Gd2CCl2 (P-3m1): theory against experiment

Band gap. In the lab it is 0.39 eV (layered trigonal MXene-type, powder, UV-vis-NIR diffuse reflectance). Calculations give 0.54 eV with PBE.

Volume. Experiment gives 23.20 Å³/atom (diffraction). Calculations give 25.18 Å³/atom with PBE.